Simulation summary

crystal	space group	case	theory	remark	result	experiment
Ag1 K1 O2	#15	+0.5% (001) biaxial strain	PBEsol	-	theoretical smallest direct gap 1.569 eV	-
Al4P2AsSb	P3m1	-	r²SCAN	-	volume 23.2 Å³/atom	-
NaCl-type GaTe	-	-3% uniaxial deformation along [111]	PBEsol	-	volume 24.2 Å³/atom	unstrained GaTe (C2/m): volume = 29.94 Å³/atom (diffraction)
NiAl3	C2/m	+2% uniaxial strain along [100]	MEAM (force field)	-	lowest optical phonon at the zone centre (negative if imaginary) 153.5 cm⁻¹	-
Ba1 Cu3 O5 Sr1	#38	-2% (001) biaxial strain	AM05	-	density of states within about 0.2 eV of the Fermi level 0.328 states/eV per atom; energy relative to the unstrained cell 6.184 meV/atom; mean in-plane stress, positive in tension -3.605 GPa	-
SnSi2CGe2	I-4m2	-	HSE06	doubtful	density of states within about 0.2 eV of the Fermi level 0.138 states/eV per atom	-
Ag2 Ni1 O4 Pd1	#10	ε_biax = +2% in the (001) plane, all other strains zero	PBE0	-	theoretical smallest direct gap 2.744 eV; energy relative to the unstrained cell 9.670 meV/atom; mean in-plane stress, positive in tension 5.943 GPa	-
Al2 Mo1 Ti3	#164	-	EAM (force field)	-	bulk modulus 104 GPa	-
SrCaS6	P-4	-	r²SCAN	-	lattice constant a 6.676 Å; lattice constant c 3.867 Å; density 3.083 g/cm³; mean distance to the nearest neighbour 2.319 Å	-
Fe2Al	P-3m1	-	MACE-MPA-0 (machine-learned potential)	-	volume 12.4 Å³/atom	-
Al1 B1 In2 N4	#38	-	HSE06	-	volume 11.4 Å³/atom	-
S5 Se5 Ti4 Zr1	#156	-	r2SCAN+D3(BJ)	-	density 4.379 g/cm³; mean distance to the nearest neighbour 2.498 Å; lattice constant a 3.526 Å; lattice constant c 29.50 Å; mean distance from the Ti site to its 6 nearest neighbours 2.495 Å	-
As1 N1 Ti2	#194	-	r²SCAN	-	density 5.979 g/cm³; mean distance to the nearest neighbour 2.252 Å; lattice constant a 3.195 Å; lattice constant c 11.60 Å; mean distance from the As site to its 6 nearest neighbours 2.590 Å	-
cubic perovskite BaMoO₃	#221	-1% uniaxial deformation along [001]	PBEsol	-	density of states within about 0.2 eV of the Fermi level 0.364 states/eV per atom; energy relative to the unstrained cell 0.791 meV/atom; uniaxial stress, positive in tension -2.405 GPa	-
O6 Sr3 V2	#139	-	HSE06	-	formation energy -2.79 eV/atom	-
SnSi2Ge3	P3m1	-	PET-OMat-S (machine-learned potential)	without LO-TO splitting	highest zone-center phonon 423 cm-1	-
Mo1 Rh2	#71	-	PBEsol	without LO-TO splitting	highest zone-center phonon 214 cm-1	-
As1 Bi3 Se3 Te3	#160	-	rVV10	without LO-TO splitting	highest zone-center phonon 175 cm-1	-
Rb1 S1 Te1 Y1	#160	-	PBEsol	-	volume 30.8 Å³/atom	-
rhombohedral LaFeO₃	-	-	r²SCAN	doubtful: the average over energy may be far from the value at the Fermi level itself, and can even change the other way	density of states within about 0.2 eV of the Fermi level 0.175 states/eV per atom	-
Lu2 Nb1 O8 V1	#82	-	PBEsol	-	static dielectric constant 18.5	-
Ag3 Pt2 Y1	#44	-	PBEsol	-	longitudinal speed of sound in a polycrystal 4.190 km/s; transverse speed of sound in a polycrystal 2.103 km/s; elastic Debye temperature 267.9 K	-
h-BN	#194	+1% uniaxial deformation along [11-20]	rev-vdW-DF2	-	energy relative to the unstrained cell 2.241 meV/atom; uniaxial stress, positive in tension 8.242 GPa	-
Ag2 Au3	#12	-1.2% (001) biaxial strain	PBEsol	without LO-TO splitting	highest zone-center phonon 166 cm-1	-